Calculated properties

crystal	symmetry	system	theory	remark	result	experiment
intermetallic W6Mo(10-11) surface	#148	-	r2SCAN meta-GGA	-	work function 4.2 eV	-
cadmium sulfide CdS	#186	-	HSE06 hybrid DFT	-	lattice thermal conductivity along a at 300 K by the Boltzmann equation in HSE06 13.15 W/(m K); lattice thermal conductivity along b at 300 K by the Boltzmann equation in HSE06 13.15 W/(m K); lattice thermal conductivity along c at 300 K by the Boltzmann equation in HSE06 11.19 W/(m K); free path beyond which half of the heat is carried at 300 K by the Boltzmann equation in HSE06 153.7 nm; mean lattice thermal conductivity with one isotope of each element at 300 K by the Boltzmann equation in HSE06 13.04 W/(m K); share of the heat-carrying phonons' scattering that is by four-phonon collisions at 300 K by the Boltzmann equation in HSE06 26.6 %	CdS (greenockite, P63mc): thermal conductivity 14 W/(m K) (in the basal plane); CdS (phase not stated): thermal conductivity 0.2 W/(cm K) (along c, 300 K, lattice part)
alpha′-InAg3	#221	-	linear response in r2SCAN	-	electron-phonon coupling λ 0.36	-
CoLi4SbO6	#5	-	r2SCAN+U+rVV10	-	net moment 0.0 μB per atom	-
ordered Ge0.5Si0.5S2	#82	-	r2SCANh	-	calculated band gap 3.5 eV	-
Nb3Au	Pm-3n	(221) surface	r2SCAN meta-GGA	-	surface energy 2.4 J/m²	-
Ho3GaS6	Cmc21	-	HSE06 hybrid DFT	4f levels left out	calculated band gap 3.1 eV	band gap 3.03 eV (powder, optical absorption edge)
cobalt gallium germanide Co2GaGe2	#164	-	r2SCAN meta-GGA	-	bulk modulus 154 GPa	-